Calculated properties

Ga₂AsSb (Cm) was studied in DFT-HSE06, where its computed electronic band gap equals 0.7 eV. Experimentally, GaAs0.5Sb0.5 (alloy, F-43m) has a band gap of 0.81 eV.
PtAlSn (F-43m) was studied in DFT-HSE06, where its incompressibility equals 132 GPa.
RuAl3 (P42/mnm) was studied in PET-OMAD-S (machine-learned potential), where its ΔE_f equals -0.5 eV/atom.
Within rSCAN, Ca₃SeC₃ (Cmmm) (remark: doubtful: it includes the strain energy of another functional's geometry) is found to have a ΔE_f of -0.8 eV/atom.
MnIr (Pmma) was studied in DFT-HSE06 (remark: not the ground state; doubtful), where its electronic DOS in a window of about ±0.2 eV centered on the Fermi energy equals 0.530 states/eV per atom and its avg. Fermi velocity v_F equals 5.332 10⁵ m/s.
Ag₄Al₃ (Immm) was studied in DFT (LDA), where its electronic DOS in a window of about ±0.2 eV centered on the Fermi energy equals 0.266 states/eV per atom.
Pb₂S₃ (R-3m) was studied in r2SCAN+rVV10+SOC, where its average volume per atom equals 24 Å^3/atom.
InS (R-3m) was studied in DFT (LDA), where its average volume per atom equals 25 Å^3/atom. In the lab, InS (Pnnm) shows a volume of 23.29 Å³/atom (diffraction).
Within DFT-PBEsol, CdInGaSe₂Te₂ (C2) (at 2 gigapascals) (remark: doubtful) is found to have an orientationally averaged electronic relative permittivity ε_r,∞ of 9.545 and a n_avg (long-wavelength limit, mean over directions) of 3.090.
LaGeN2F (Cmcm) was studied in GW (G0W0@r2SCAN), where its computed electronic band gap equals 2.9 eV.
GeSi₃ (C2/m) was studied in DFT-r2SCAN, where its mass density equals 3.141 g/cm³, its average distance from each atom to its closest neighbor equals 2.363 angstrom, its a-axis lattice constant equals 12.88 angstrom, its cell length b equals 3.887 angstrom, its c-axis length equals 6.727 angstrom and its cell angle beta (conventional cell) equals 100.0 deg.
Within PBEsol+D3, epsilon-InSe (remark: doubtful: it includes the strain energy of another functional's geometry) is found to have a ΔE_f of -0.5 eV/atom. Measurements on InSe (rhombohedral, R3m) find a formation enthalpy of -118 kJ/mol (298 K).
Within PET-OMAD-S (machine-learned potential), CrAl₅ (P6₃22) is found to have an elastic constant C44 of 87.18 GPa, a Poisson's ratio (Hill) of 0.184, a longitudinal sound velocity v_l (polycrystalline) of 7.688 km s⁻¹, a transverse sound velocity v_t of the polycrystalline aggregate of 4.782 km s⁻¹ and a Debye temperature (elastic) of 645.1 K.
NiNb (P21/m) was studied in DFT-HSE06, where its ΔE_f equals -0.1 eV/atom. In experiments on NiNb (phase not stated), the formation enthalpy is -45.2 kJ/mol.
Within DFT-r2SCAN, In5AlAs6 (P3m1) (remark: without LO-TO splitting) is found to have a highest phonon wavenumber at q = 0 (without LO–TO splitting) of 355 cm^-1.
CO₂ (R-3c) was studied in HSE06+D3(BJ), where its computed direct gap E_g,dir equals 8.500 eV.
B₂S₃ (Cmc2₁) (uniaxial [100] strain of +0.5%) was studied in DFT-PBEsol, where its frequency of the lowest Γ-point optical mode (negative values denote imaginary frequencies) equals 154.1 cm^-1, its orientationally averaged electronic relative permittivity ε_r,∞ equals 7.525 and its n_avg (long-wavelength limit, mean over directions) equals 2.743.
Within DFT-HSE06, YNi₂Al₃ (P6/mmm) is found to have a computed electronic band gap of 0.0 eV.
Within DFT (LDA), Ag6InSb (P-6m2) (remark: doubtful: it includes the strain energy of another functional's geometry) is found to have a ΔE_f of 0.0 eV/atom.
Ti₃NbRu₄ (P4/mmm) was studied in PET-OMat-S (machine-learned potential), where its incompressibility equals 212 GPa.
Ta2AsP (Pmc21) was studied in DFT-r2SCAN, where its bulk resistivity at room temperature equals 51 micro-ohm cm.
Within DFT (LDA), MgLa₂SiO₆ (I4/m) is found to have a computed electronic band gap of 3.4 eV.
Ti₃NbAl₄ (C2/m) was studied in DFT-PBEsol (remark: without LO-TO splitting), where its highest phonon wavenumber at q = 0 (without LO–TO splitting) equals 338 cm^-1.
SrCaO₂ (I4₁/amd) was studied in rigid-ion Morse (force field) (remark: without LO-TO splitting), where its highest phonon wavenumber at q = 0 (without LO–TO splitting) equals 478 cm^-1.